First-principles data

1. Ru5Cu2Al7 (P4/mmm), +1.6% biaxial strain in the (001) plane: PET-OMat-S (machine-learned potential) atomic volume 13.8 Å³/atom
2. ordered LiCl₀.₅Br₀.₅ (No. 166): GGA-PBEsol atomic volume 18.3 Å³/atom
3. TaSi₃C₄ (No. 6), lattice parameters set to GeSi₃C₄ values: GGA-PBEsol ⟨dNN⟩ 1.806 Å, mean distance between the tantalum site and the 2 closest atoms 2.099 Å
4. PtCoGe (F-43m): PET-OMat-S (machine-learned potential) bulk elastic modulus 167 GPa
5. In₂GaAl₃N₆ (No. 8), uniaxial strain ∥ [100]: -2.4%: GGA-PBEsol maximum first-shell bond length around nitrogen 2.161 Å, mean transverse strain ε_trans 0.670 %
6. ordered Sc₀.₅In₀.₅N (No. 123), uniaxial ε_[110] = -3%, ε⊥ = 0: GGA-PBEsol lowest zone-center optical phonon frequency (negative if imaginary) 144.1 cm-1
7. Eu2Ag5Al5 (Pmmm): PBE+U total magnetic moment per atom 0.00 μB per atom
8. ordered Cd₀.₁₂₅Zn₀.₈₇₅S₀.₇₅Te₀.₂₅ (No. 156): r²SCAN (remark: doubtful: it includes the strain energy of another functional's geometry) formation enthalpy -0.81 eV atom⁻¹
9. Sc₂AlAs₃ (No. 187): GGA-PBEsol formation enthalpy -0.88 eV atom⁻¹
10. RbB2C6 (Amm2), on the lattice of CsB2C6: GGA-PBE density of states N(E) averaged over approximately EF ± 0.2 eV 0.228 states/eV per atom
11. RbAsF₆ (No. 148), uniaxial strain ∥ [0001]: -2.4%: GGA-PBE (remark: doubtful) cell length c 15.18 Å
12. ilmenite-type LiTaO3 (R-3): GGA-PBEsol (remark: doubtful: it includes the strain energy of another functional's geometry) formation enthalpy -2.69 eV atom⁻¹; vs expt.: LiTaO3 (rhombohedral, R3c): formation enthalpy = -1416 kJ/mol, or -2.935 eV/atom (powder, 298 K, oxide melt solution calorimetry with thermochemical cycle)
13. rutile (TiO₂), +0.5% equibiaxial strain in (001): DFT-LDA (remark: without LO-TO splitting) maximum zone-center phonon frequency (no LO-TO splitting) 815 cm-1; vs expt.: unstrained TiO2 (rutile, P42/mnm): highest zone-centre phonon = 826 cm⁻¹ (single crystal, B2g mode)
14. WO2, sheet: HSEsol calculated minimum direct energy gap 2.714 eV
15. Ti2WNiSi4 (Pm): MACE-MPA-0 (machine-learned potential) bulk elastic modulus 180 GPa
16. YAl₃Sb₄ (No. 25): PET-MAD-S 1.6 (machine-learned potential) lowest zone-center optical phonon frequency (negative if imaginary) -137.1 cm-1
17. ordered InTe₀.₅S₀.₅ (No. 46), -1.2% equibiaxial strain in (001): PET-MAD-S 1.6 (machine-learned potential) E_strained − E_unstrained 1.150 meV/atom, average in-plane stress (tensile positive) -0.516 GPa
18. ordered InP₀.₅As₀.₅ (No. 115): GFN1-xTB (tight binding) atomic volume 27.2 Å³/atom
19. TiPt₃Al₈ (No. 21): GGA-PBEsol atomic volume 16.5 Å³/atom
20. TaTiSiGe (No. 25), lattice parameters set to ZrTiSiGe values: GGA-PBEsol (remark: doubtful) density of states N(E) averaged over approximately EF ± 0.2 eV 0.520 states/eV per atom
21. B3 ZnO: GGA-PBE E − EWZ 7.03 meV/atom
22. rocksalt LaP (No. 225): GGA-PBE density ρ 5.098 g cm⁻³, ⟨dNN⟩ 3.025 Å, a 6.049 Å, mean distance between the lanthanum site and the 6 closest atoms 3.025 Å; vs expt.: density = 5.18 g/cm³ (cubic), a = 6.01 Å (rock-salt)
23. L12 TaCo3 (Pm-3m): PET-OMAD-S (machine-learned potential) polycrystalline shear modulus in the Voigt-Reuss-Hill approximation 146.8 GPa, Hill Young's modulus EH 368.2 GPa, elastic stiffness coefficient c11 381.2 GPa, elastic stiffness coefficient c12 184.2 GPa, elastic stiffness coefficient c44 191.8 GPa, VRH Poisson's ratio 0.254
24. Hf₂NbO₆ (No. 164), uniaxial ε_[0001] = -3.6%, ε⊥ = 0: GGA-PBE ⟨dNN⟩ 2.140 Å, distance from hafnium to the closest atom in its first coordination shell 2.146 Å, maximum first-shell bond length around hafnium 2.174 Å
25. Nb₂WCrN₄ (No. 38), +2% biaxial (001) strain at constant perpendicular cell length: GGA-PBEsol (remark: doubtful) E_strained − E_unstrained 19.48 meV/atom
26. Ba₃Ti₂ZrO₉ (No. 65): r²SCAN (remark: doubtful) hole conductivity effective mass (directional harmonic mean) 1.411 m_0
27. SiO₂ (No. 1), -2.4% equibiaxial strain in (001): PET-MAD-S 1.6 (machine-learned potential) E_strained − E_unstrained 5.064 meV/atom, average in-plane stress (tensile positive) -1.748 GPa
28. CdInTeSe (P4/mmm), +1.5% uniaxial strain along [110]: GGA-PBEsol atomic volume 25.7 Å³/atom
29. Ba₃HfTi₂O₉ (No. 25), +2.4% equibiaxial strain in (100): GGA-PBE maximum first-shell bond length around barium 3.156 Å, lattice strain perpendicular to the (100) planes -1.434 %
30. W2C (Pnnm): PET-OMAD-S (machine-learned potential) Debye temperature from elastic wave velocities 413.8 K; vs expt.: W2C (phase not stated): Debye temperature = 330 K
31. PdNiGe₂ (No. 26), -3% equibiaxial strain in (001): r²SCAN calculated band gap 0.00 eV
32. NaLaSn₂O₆ (No. 121): r²SCAN density ρ 6.381 g cm⁻³, ⟨dNN⟩ 2.143 Å, a 5.612 Å, cell length c 8.184 Å, mean distance between the tin site and the 6 closest atoms 2.049 Å